DFT results

Task: estimate the r²SCANh result for KLuW2O8 in C2/c (remark: without LO-TO splitting).
Answer: highest-frequency Γ mode without LO–TO splitting 961 1/cm

Q: What does r²SCAN, harmonic give for delafossite CuInO2 in R-3m (remark: without LO-TO splitting)?
A: The highest-frequency Γ mode without LO–TO splitting is 671 1/cm.
In experiments on it, the highest zone-centre phonon is 678 cm⁻¹ (3-layer polytype, powder, Raman).

Q: What does HSE06+D3 give for CsCl-type CsBr in Pm-3m (remark: without LO-TO splitting)?
A: The highest-frequency Γ mode without LO–TO splitting is 77 1/cm.
Experiment gives it a highest zone-centre phonon of 76.39 cm⁻¹ (measured phonon dispersion).

Task: estimate the vdW-DF3-opt2 result for orthoferrite YFO (remark: without LO-TO splitting).
Answer: highest-frequency Γ mode without LO–TO splitting 557 1/cm

Q: What does r²SCAN+rVV10, harmonic give for chalcopyrite silver gallium ditelluride (remark: without LO-TO splitting)?
A: The highest-frequency Γ mode without LO–TO splitting is 205 1/cm.

Task: estimate the DFT-PBEsol result for tetrapotassium hexaniobate in Pna2₁ (remark: without LO-TO splitting).
Answer: highest-frequency Γ mode without LO–TO splitting 902 1/cm

Q: What does revPBE+D3 give for magnetite (Fe3O4) in Fd-3m (remark: D3 may have made this false; without LO-TO splitting)?
A: The highest-frequency Γ mode without LO–TO splitting is 619 1/cm.
As measured, Fe3O4 (Fd-3m) has a highest zone-centre phonon of 667 cm⁻¹ (magnetite (inverse spinel), micro-Raman).

Q: What does vdW-DF2 give for elemental silicon-I (remark: without LO-TO splitting)?
A: The highest-frequency Γ mode without LO–TO splitting is 490 1/cm.
Experiment gives it a highest zone-centre phonon of 520 cm⁻¹ (Raman scattering).